Simulation summary

Crystal, Space group, System, measured, Theory, Remark, Result
monoclinic Ge2OF4, Cc, "neutral vacant F site (site 4 of 4), 28-atom supercell, referenced to the pure elements", -, DFT-LDA, doubtful: it includes the strain energy of another functional's geometry, ΔEf 4.3 eV
Ta3Al2, P4/mbm, "(101) surface, 10.8 Å film", -, HSE06 hybrid DFT, -, calculated band gap Eg 0.0 eV
Ti6CuTe2, -, "(10-10) film, about 12 Å thick (on the ordered crystal's own axes), with V for the outermost Ti", -, DFT-LDA, -, electronic density of states near the Fermi level (within about 0.2 eV) 0.930 states/eV per atom; spin polarisation near the Fermi level 2.39 %; maximum atom-resolved spin moment 1.909 μ_B
monoclinic LaScO3(001) surface, P2_1/m, 12.8 Å slab, -, HISS+SOC, -, ionization potential 6.8 eV
rhombohedral NiCuAl2(11-20) surface, R3m, 8.2 Å slab, -, SOGGA, -, E_vac − EF 4.3 eV
tetragonal CdSe(101) surface, P4_2/mnm, 11.2 Å slab, "bulk CdSe (hexagonal, P63mc): band gap = 1.8 eV", DFT-LDA, -, calculated smallest direct gap 1.198 eV
rhombohedral Ta2VC2(11-20) surface, R-3m, 7.7 Å slab, -, r2SCAN+SOC, -, E_vac − EF 3.6 eV
tetragonal Fr2MoOCl5(100) surface, I4mm, 10.9 Å slab, -, r2SCAN meta-GGA, -, magnetic moment 0.1 μ_B/atom
hexagonal Y6RuIn2, P-62m, "neutral antisite In on the Y sublattice (13-fold site), 54-atom supercell", -, r2SCAN+SOC, -, electronic density of states near the Fermi level (within about 0.4 eV) 1.000 states/eV per atom
rhombohedral Zr2Ti2VC5, R-3m, "P on the C site (next to 3 Ti and 3 Zr), 1 out of 20", -, DFT (PBEsol), -, substitution energy 0.5 eV
cubic Ba4PbSn3O12, Im-3m, "Al on the Sn site, 1 out of 6", -, r2SCAN meta-GGA, -, a-axis length 8.295 Å; mean dopant–neighbour distance over the 6 closest atoms 1.990 Å; per-atom volume change ΔV/V0 -1.636 %
cubic Ba2IrO6(110) surface, Fm-3m, 11.4 Å slab, -, DFT (PBEsol), -, E_vac − EF 5.3 eV
orthorhombic V2W3CN4, Amm2, "O on the N site (site 3 of 4), 1 out of 20", -, r2SCAN meta-GGA, -, a-axis length 2.777 Å; unit-cell parameter b 2.839 Å; c-axis length 24.43 Å; mean dopant–neighbour distance over the 6 closest atoms 2.162 Å; per-atom volume change ΔV/V0 0.170 %
rhombohedral CaB2GeO6, R-3, "Cr on the Ge site, 1 out of 4", -, optB86b-vdW, doubtful: it includes the strain energy of another functional's geometry, substitution energy 0.0 eV
MnCoNi2, I4/mmm, "(100) surface, 6.9 Å film", -, DFT (PBEsol), -, surface energy per unit area 2.7 J/m²
wurtzite-stannite Cu2ZnGeS4, Pmn21, "Fe substituting for Cu, 1 in 8", -, HSE06 hybrid DFT, doubtful: it includes the strain energy of another functional's geometry, substitution energy 0.4 eV
monoclinic Mg2Cd3S3Se2, Cm, "P on the S site (next to 1 Cd and 3 Mg), 1 out of 9", -, BEEF-vdW, -, calculated largest Eg near the Fermi energy 1.021 eV; calculated energy of the lowest unoccupied state relative to the highest occupied state 0.048 eV
monoclinic GeSiC3, Cm, "B on the C site (site 6 of 6), 1 out of 18", -, SCAN+rVV10, doubtful: it includes the strain energy of another functional's geometry, substitution energy -2.5 eV
orthorhombic VMo2TaS8, Pmm2, "In on the Mo site (site 2 of 2), 1 out of 4", -, OFR2, doubtful: it includes the strain energy of another functional's geometry, substitution energy 4.1 eV
tetragonal ZrAu, P4/mmm, "Li on the Au site, 1 out of 16", -, HISS, doubtful: it relaxed to a cell whose proportions differ from the given one's by over 8%, electronic density of states near the Fermi level (within about 0.4 eV) 0.819 states/eV per atom
rhombohedral LuCuO2, R-3m, "Hf on the Lu site, 1 out of 7", -, HSE06 hybrid DFT, doubtful: it includes the strain energy of another functional's geometry, substitution energy 2.2 eV
tetragonal MgWPd6, P4/mmm, "neutral antisite Pd on the W sublattice, 32-atom supercell", -, HSEsol, -, electronic density of states near the Fermi level (within about 0.4 eV) 0.367 states/eV per atom
tetragonal SiO2, I4_1/amd, -, "SiO2 (P3221): volume = 12.56 Å³/atom (298 K, diffraction)", r2SCAN meta-GGA, -, volume per atom 9 A^3/atom
Cu8Si, I4/mmm, "(110) surface, 16.0 Å film", -, r2SCAN meta-GGA, -, E_vac − EF 4.5 eV
monoclinic GaAlPSb, P2/m, "neutral antisite Ga on the P sublattice, 32-atom supercell", -, B1WC, "doubtful: a missing or small moment may come from starting with too little spin, or none", net spin magnetic moment per cell 0.000 μ_B; maximum atom-resolved spin moment 0.000 μ_B
orthorhombic BaSrIrO4, Cmcm, -, -, SevenNet-l3i5 (machine-learned potential), -, isotropic shear modulus μ (Hill approximation) 49.36 GPa; E_VRH 130.2 GPa; highest zone-center phonon frequency of the computed cell 627.9 1/cm; isotropic Poisson ratio (VRH) 0.319; longitudinal sound velocity vl (polycrystalline) 4.958 km/s; polycrystalline transverse sound velocity 2.558 km/s
tetragonal La2Pt2In, P4/mbm, -, -, vdW-DF-cx, doubtful: it includes the strain energy of another functional's geometry, enthalpy of formation -1.0 eV per atom
trigonal NaLi2LaP2(10-10) surface, P-3m1, 11.1 Å slab, -, PET-MAD-S 1.6+D3(BJ) (machine-learned potential), -, surface energy per unit area 1.5 J/m²
trigonal HfPtS2Se2, P-3m1, "neutral antisite Pt on the S sublattice, 24-atom supercell, referenced to the pure elements", -, r2SCAN+rVV10, -, ΔEf 2.2 eV
IrAl3, P63/mmc, -, -, DFT (PBEsol), -, calculated band gap Eg 0.0 eV
monoclinic FeCoP4, P2/m, "B on the P site (next to 2 Co, 1 Fe and 1 P), 1 out of 16", -, SevenNet-l3i5 (machine-learned potential), -, substitution energy 1.6 eV
Mg3RhAg2, P-3m1, "(10-10) surface, 7.8 Å film", -, HSE06 hybrid DFT, -, calculated band gap Eg 0.0 eV